Simulation summary

| formula | symmetry | case | functional | result | experiment |
|---|---|---|---|---|---|
| Mg3HfZr2N6 | C2/m | - | r²SCAN | calculated density 6.297 g/cm3; mean nearest-neighbour (NN) spacing 2.226 angstrom; a 5.547 angstrom; cell length b 9.608 angstrom; c-axis length 5.448 angstrom; ∠(a, c) of the conventional cell 109.8 degrees | - |
| Au₃GeS₄ | I4̄2m | - | r²SCAN | calculated density 7.525 g/cm3; mean nearest-neighbour (NN) spacing 2.343 angstrom; a 5.608 angstrom; c-axis length 11.11 angstrom; ⟨d⟩ from the Au site to its 4 NNs 2.478 angstrom | - |
| Cu₂LiNaBr₄ | I222 | - | HSE06 | calculated density 3.465 g/cm3; mean nearest-neighbour (NN) spacing 2.390 angstrom; a 6.834 angstrom; cell length b 7.472 angstrom; c-axis length 8.946 angstrom; ⟨d⟩ from the Na site to its 8 NNs 3.412 angstrom | - |
| AlNaRbCsH₆ | F4̄3m | -1% isotropic strain within the (001) plane | r²SCAN | calculated density 3.062 g/cm3; mean nearest-neighbour (NN) spacing 2.083 angstrom; minimum first-shell distance around Al 1.782 angstrom; maximum first-shell Al–neighbour separation r_max 1.784 angstrom; ε⊥ (normal to the (001) plane) 0.892 % | - |
| CuTi₃ | Pm3̄n | - | r²SCAN | calculated density 5.598 g/cm3; mean nearest-neighbour (NN) spacing 2.559 angstrom; a 4.972 angstrom; ⟨d⟩ from the Cu site to its 12 NNs 2.779 angstrom | - |
| GaSnSr₂Si | Pm | - | r²SCAN | calculated density 4.682 g/cm3; mean nearest-neighbour (NN) spacing 2.881 angstrom; a 4.051 angstrom; cell length b 4.697 angstrom; c-axis length 7.573 angstrom; ∠(a, c) of the conventional cell 105.4 degrees | - |
| C15 Co₂Ti | - | +1% isotropic strain within the (110) plane | r²SCAN | calculated density 7.637 g/cm3; mean nearest-neighbour (NN) spacing 2.456 angstrom; minimum first-shell distance around Ti 2.719 angstrom; maximum first-shell Ti–neighbour separation r_max 2.871 angstrom; ε⊥ (normal to the (110) plane) -0.721 % | - |
| Sn₇S₂Se₂Te₃ | R3̄m | - | r²SCAN | calculated density 5.991 g/cm3; mean nearest-neighbour (NN) spacing 3.018 angstrom; a 4.327 angstrom; c-axis length 73.62 angstrom; ⟨d⟩ from the Sn site to its 6 NNs 3.055 angstrom | - |
| ZnCuCa₄ | P4/mmm | - | r²SCAN | calculated density 2.728 g/cm3; mean nearest-neighbour (NN) spacing 3.116 angstrom; a 3.638 angstrom; c-axis length 13.30 angstrom; ⟨d⟩ from the Cu site to its 8 NNs 3.088 angstrom | - |
| Al₂CuAgS₄ | I4̄2m | - | r²SCAN | calculated density 3.726 g/cm3; mean nearest-neighbour (NN) spacing 2.312 angstrom; a 5.307 angstrom; c-axis length 11.19 angstrom; ⟨d⟩ from the S site to its 4 NNs 2.345 angstrom | - |
| Zn4SSe2Te | P3m1 | - | r²SCAN | calculated density 5.150 g/cm3; mean nearest-neighbour (NN) spacing 2.436 angstrom; a 4.034 angstrom; c-axis length 13.25 angstrom; ⟨d⟩ from the Zn site to its 4 NNs 2.478 angstrom | - |
| Fr2AsOCl4F | I4mm | - | r²SCAN | calculated density 4.355 g/cm3; mean nearest-neighbour (NN) spacing 2.413 angstrom; c-axis length 10.79 angstrom; average Cl nearest-neighbor distance 2.348 angstrom | - |
| anti-ThCr2Si2-type BiEr₂O₂ | - | - | GGA-PBEsol | calculated density 9.604 g/cm3; mean nearest-neighbour (NN) spacing 2.467 angstrom; a 3.784 angstrom; c-axis length 13.90 angstrom; ⟨d⟩ from the Er site to its 4 NNs 2.191 angstrom | a = 3.845 Å (powder) |
| NbHf₃CN₃ | Amm2 | - | r²SCAN | calculated density 12.20 g/cm3; mean nearest-neighbour (NN) spacing 2.232 angstrom; a 3.200 angstrom; cell length b 6.408 angstrom; c-axis length 9.059 angstrom; ⟨d⟩ from the Nb site to its 6 NNs 2.285 angstrom | - |
| La2Hf2O7 | C2/m | - | r²SCAN | calculated density 6.282 g/cm3; mean nearest-neighbour (NN) spacing 2.040 angstrom; a 7.094 angstrom; cell length b 10.09 angstrom; c-axis length 5.615 angstrom; ∠(a, c) of the conventional cell 100.8 degrees | La2Hf2O7 (pyrochlore, Fd-3m): density = 7.84 g/cm³ |
| HfSi₄C₅ | Cm | - | GGA-PBEsol | calculated density 5.182 g/cm3; mean nearest-neighbour (NN) spacing 1.763 angstrom; a 9.911 angstrom; cell length b 2.977 angstrom; c-axis length 8.210 angstrom; ∠(a, c) of the conventional cell 111.8 degrees | - |